{"compound": "InGa2YN4", "space_group": "P-42m, No. 111", "method": "DFT (LDA)", "average electron effective mass [mₑ]": 0.18}
{"compound": "cubic PbTiO3", "space_group": "Pm-3m, No. 221", "method": "DFT-PBE", "minimum optical phonon frequency ω_min at the Γ point (imaginary modes negative) [1/cm]": -183.5, "mean clamped-ion dielectric constant": 8.545, "long-wavelength index of refraction (isotropic average)": 2.923, "ne − no": 0.000, "experimental value": "PbTiO3 (P4mm): electronic permittivity = 7 (300 K), refractive index = 2.6977 (at 589 nm)"}
{"compound": "Pd3Zn3As2", "space_group": "Pmm2, No. 25", "method": "DFT-PBEsol", "N(E) within ~0.2 eV of EF [states/eV per atom]": 0.409}
{"compound": "ordered PbS0.75Se0.25", "space_group": "I4/mmm, No. 139", "method": "hybrid DFT (HSE06)", "calculated Eg [eV]": 0.65}
{"compound": "GaAlN2", "space_group": "P-6m2", "method": "DFT-PBEsol", "cell volume per atom [Å³ per atom]": 10.5}
{"compound": "MnRhCd2", "space_group": "Fm-3m", "method": "MACE-MPA-0 (machine-learned potential)", "minimum optical phonon frequency ω_min at the Γ point (imaginary modes negative) [1/cm]": 112.0}
{"compound": "MgSnO2", "space_group": "P4mm, No. 99", "method": "HSE06@PBE", "calculated Eg [eV]": 2.26}
{"compound": "Mg2Y", "space_group": "P6_3/mmc, No. 194", "method": "WC", "cell volume per atom [Å³ per atom]": 25.9}
{"compound": "InB7N6P2", "space_group": "Cm, No. 8", "method": "PBE+D3(BJ)", "cell volume per atom [Å³ per atom]": 10.9}
{"compound": "ScPb2AsO6", "space_group": "Fm-3m", "method": "DFT (LDA)", "calculated Eg [eV]": 2.32}
{"compound": "ZrSiC2", "space_group": "R3m, No. 160", "system": "+1.6% uniaxial strain along [0001], other dimensions held", "method": "DFT-PBEsol", "remark": "without LO-TO splitting", "ω_max(Γ) [1/cm]": 737}
{"compound": "rhombohedral GeSe", "space_group": "R3m, No. 160", "method": "DFT-PBEsol", "remark": "without LO-TO splitting", "ω_max(Γ) [1/cm]": 116, "experimental value": "GeSe (gamma, hexagonal layered, P63mc): highest zone-centre phonon = 269 cm⁻¹ (Raman spectroscopy)"}
{"compound": "Zn2STe", "space_group": "P3m1", "system": "at 1.5 GPa", "method": "DFT-PBE", "cell volume per atom [Å³ per atom]": 24.1}
{"compound": "Ga2AlPAs2", "space_group": "Imm2, No. 44", "system": "+1% biaxial strain in the (001) plane", "method": "PET-OMat-S (machine-learned potential)", "energy difference ΔE with respect to the unstrained lattice [meV per atom]": 1.542, "average in-plane stress (tensile positive) [GPa]": 1.074}
{"compound": "IrNiSi2", "space_group": "P4mm, No. 99", "method": "DFT (r2SCAN)", "cell volume per atom [Å³ per atom]": 12.7}
{"compound": "PtNi3", "space_group": "Pmmm, No. 47", "method": "MS2", "net magnetization [μB per atom]": 0.69, "experimental value": "Ni0.75Pt0.25 (alloy): saturation moment per atom = 0.44 μB"}
{"compound": "GaScAl2O6", "space_group": "R3", "system": "+2% biaxial strain in the (0001) plane", "method": "DFT-PBEsol", "average in-plane stress (tensile positive) [GPa]": 9.236}
{"compound": "NiAs-type MnSe", "system": "+2% biaxial strain in the (0001) plane", "method": "DFT (LDA)", "remark": "without LO-TO splitting", "ω_max(Γ) [1/cm]": 195}
{"compound": "AuCuSn2", "space_group": "C2/m", "system": "-3% uniaxial strain along [001], other dimensions held", "method": "DFT-PBEsol", "N(E) within ~0.4 eV of EF [states/eV per atom]": 0.360}
{"compound": "HfSi5N8", "space_group": "I-4, No. 82", "system": "-0.8% uniaxial strain along [001]", "method": "DFT-PBEsol", "energy difference ΔE with respect to the unstrained lattice [meV per atom]": 0.288, "axial stress under uniaxial loading (tensile positive) [GPa]": -1.019}
{"compound": "ZrTi2Nb2N5", "space_group": "R3m, No. 160", "method": "DFT (r2SCAN)", "a-axis lattice constant [Å]": 3.087, "cell length c [Å]": 38.22, "ρ [g/cm^3]": 6.992, "average distance from each atom to its closest neighbor [Å]": 2.175, "shortest Zr–neighbor distance in the first coordination shell [Å]": 2.249, "maximum distance from Zr to its first-shell neighbors [Å]": 2.252}
{"compound": "WTaO4", "space_group": "P-421m", "method": "PET-OMat-S (machine-learned potential)", "remark": "doubtful: it relaxed to a cell whose proportions differ from the given one's by over 8%", "compression modulus [GPa]": 205}
{"compound": "Sr2HfGeO6", "space_group": "Fm-3m, No. 225", "method": "r2SCAN+D3(BJ)-ATM", "remark": "doubtful", "harmonic mean of the directional hole effective masses [mₑ]": 1.183}
{"compound": "AlGaAs2", "space_group": "Pmc21", "method": "revTPSS", "remark": "doubtful: it includes the strain energy of another functional's geometry", "energy relative to the Cm ordering [meV per atom]": 0.612}